Within DFT-PBEsol, intermetallic Rh2Pt7 (Fmmm, #69) (at the lattice parameters of Co2Pt7) is found to have a D(E) averaged from about 0.2 eV below to about 0.2 eV above E_F of 1.787 states/eV per atom, a G_H of 107.7 GPa, an aggregate Young's modulus Y (VRH) of 292.8 GPa, a Voigt-Reuss-Hill Poisson ratio ν_VRH of 0.360, a polycrystalline longitudinal elastic wave velocity v_l of 4.905 km/s and a transverse wave speed c_T in a polycrystalline solid of 2.295 km/s.
Within SevenNet-0 (machine-learned potential), Mo2VN (P63/mmc) is found to have an elastic stiffness coefficient c44 of 14.17 GPa and a Voigt-Reuss-Hill Poisson ratio ν_VRH of 0.444.
intermetallic TiPdPb (F-43m, #216) was studied in EAM (force field), where its V/N equals 24 Å3/atom.
Within r2SCAN+D3(BJ), Ti3SSe3Te2 (P3m1, #156) is found to have a D_calc of 5.327 g/cm^3, an average nearest-neighbor distance ⟨d_NN⟩ of 2.564 Å, a length of lattice vector a of 3.581 Å, a unit cell dimension c of 18.74 Å and a mean distance between the titanium site and the 6 closest atoms of 2.600 Å.
intermetallic Ti3Ru (P4/mmm, #123) was studied in DFT-r2SCAN, where its V/N equals 16 Å3/atom.
Within DFT-PBEsol, intermetallic Mo4Mn5CrCo2 (C2/m, #12) is found to have a V/N of 12 Å3/atom.
Sr2AgO2I (R-3m) was studied in DFT-r2SCAN, where its D_calc equals 4.902 g/cm^3, its average nearest-neighbor distance ⟨d_NN⟩ equals 2.405 Å, its length of lattice vector a equals 4.081 Å, its unit cell dimension c equals 31.14 Å and its mean distance between the iodine site and the 6 closest atoms equals 3.462 Å.
Within HSE12, C14H8Se2 (P21/c) (on the lattice of C14H8S2) is found to have a calculated smallest direct gap of 3.258 eV and a hole effective mass (harmonic mean over directions) of 3.615 m₀.
CsRbNa2Cd2O4 (C2, #5) ((001)-plane biaxial strain: +2.4%) was studied in DFT-r2SCAN, where its hole effective mass (harmonic mean over directions) equals 1.447 m₀, its E_strained − E_unstrained equals 5.077 meV per atom and its mean in-plane stress (negative in compression) equals 1.788 GPa.
kyanite (Al2SiO5) (ε_[010] = -1.5%, uniaxial) was studied in DFT-PBEsol, where its effective mass of electrons equals 0.41 m₀.
intermetallic VRhAuZn (I-4m2, #119) (at the lattice parameters of TaRhAuZn) was studied in DFT-PBEsol, where its total magnetic moment per atom equals 0.3 Bohr magnetons per atom.
Within rVV10, HfMo2Se2Te4 (P3m1, #156) (at the lattice parameters of TiMo2Se2Te4) is found to have a D(E) averaged from about 0.2 eV below to about 0.2 eV above E_F of 0.234 states/eV per atom.
Within HSE06+BSE, GeFBr (C2/m, #12) is found to have a real part of the complex refractive index at 589 nm with excitonic effects of 2.323.
Within DFT-HSE06, rubidium lithium rhodium oxide (Rb2Li2RhO4) (C2/m, #12) is found to have a total magnetic moment per atom of 0.1 Bohr magnetons per atom.
Within PET-OMat-S (machine-learned potential), intermetallic V3Ta2Al (P4/mmm, #123) is found to have a lowest ω_opt(Γ) (< 0 if imaginary) of 84.37 cm⁻¹.
rhodium silver phosphide (Rh5AgP) (P4/mmm, #123) (at the lattice parameters of Pd5AgP) was studied in DFT-PBEsol, where its D(E) averaged from about 0.2 eV below to about 0.2 eV above E_F equals 1.188 states/eV per atom.
Within DFT-HSE06, RbCdCl2Br (P4/mmm) is found to have a calculated smallest direct gap of 3.239 eV and a hole effective mass (harmonic mean over directions) of 0.546 m₀.
MnNi3Al2 (P4/mmm) was studied in SevenNet-l3i5 (machine-learned potential), where its K_0 equals 123 GPa.
Within DFT (LDA), CoC4N2H4Br2 (Cmmm, #65) is found to have a total magnetic moment per atom of 0.1 Bohr magnetons per atom.
Within DFT-r2SCAN, CrAu4 (I4/m) (spins up-up-down) is found to have a D(E) averaged from about 0.4 eV below to about 0.4 eV above E_F of 0.387 states/eV per atom, a near-E_F spin polarization of 8.25 %, a highest spin magnetic moment among all atomic sites of 3.805 μ_B and a total energy with respect to the solution started from parallel spins of -26.17 meV per Cr atom. Experiment gives CrAu4 (Au4X structure, I4/m) an ordered moment of 3.2 μB (for Cr, literature magnetic measurement).
Within SevenNet-0 (machine-learned potential), MgLa2SiS6 (R-3, #148) is found to have a V/N of 21 Å3/atom.
cesium magnesium arsenide (Cs4MgAs2) (R-3m, #166) was studied in SevenNet-0 (machine-learned potential), where its heat of formation equals -0.4 eV per atom.
Within DFT-HSE06, Pb5SnSe6 (P-3m1) (+3% uniaxial strain along [0001], other dimensions held) is found to have a calculated smallest direct gap of 0.680 eV, an E_strained − E_unstrained of 6.138 meV per atom and an applied uniaxial stress (σ > 0 for tension) of 2.256 GPa.
Within DFT-HSE06, δ′-niobium nitride (P6_3/mmc, #194) (at 1.5 GPa) is found to have a V/N of 11 Å3/atom. Experimentally, NbN (P63/mmc) at ambient pressure has a volume of 10.55 Å³/atom (diffraction).